Benchmark for CsSnI3 (Pnma)

Volume: calculated: a learned potential, on a structure that the potential relaxed and DFT didn't, by a learned potential, on a structure that it relaxed and DFT didn't 44.47 Å³/atom | lab: 43.59 Å³/atom (300 K, diffraction)